Computed values

r2SCAN predicts that Sc2Zn2Ga [#127] has a calculated energy band gap of 0.00 eV. HSE06 gives double perovskite Ba2CoWO6 a calculated energy band gap of 3.46 eV. Experiment gives it a band gap of 2.46 eV (powder, diffuse reflectance).